Simulation summary

| crystal | space group | system | theory | remark | calculated E_gap [eV] | lab value |
|---|---|---|---|---|---|---|
| BaAl2HfO6 | R32 | at 4.5 GPa | DFT-LDA | - | 3.15 | - |
| Ge1 Ni3 Ru1 Si3 | Pm, no. 6 | - | GGA-PBEsol | - | 0.00 | - |
| ordered HgSe₀.₅Te₀.₅ | P3m1, no. 156 | ε = +3% along [112̄0], all other strain components zero | HSE | doubtful: the gap is so narrow that the bands may be crossed or inverted | 0.06 | - |
| Pb | I41/amd | - | GGA-PBE | - | 0.00 | Pb (Fm-3m): band gap = 0 eV (a metal, no gap) |
| LaTi₂BiO₆ (lanthanum titanium bismuth oxide) | R32, no. 155 | - | HSE | - | 0.00 | - |
| Zr2SnPtSe8 | - | sheet | PW91 | - | 0.36 | - |
| ZnCdPbO₃ (zinc cadmium lead oxide) | P4mm, no. 99 | under 1.5 GPa | DFT-LDA | - | 0.00 | - |
| ordered In₀.₅GaAl₀.₅O₃ | R3, no. 146 | (0001) biaxial strain, ε = -0.5% | r²SCAN+D3(BJ) | - | 3.14 | - |
| B1 AlAs | - | - | DFT-LDA | - | 0.00 | AlAs (F-43m): band gap = 2.17 eV (298 K) |
| B1 N2 Sc1 | P6̄2m, no. 189 | at the lattice parameters of AlBN₂ | rev-vdW-DF2 | doubtful: the gap is so narrow that the bands may be crossed or inverted | 0.08 | - |
| CdZn3S2Te2 | Cmm2 | +1.5% uniaxial strain along [001] | r²SCAN | - | 1.13 | - |
| La2MgGe3Si3 | Amm2 | - | revPBE | - | 0.00 | - |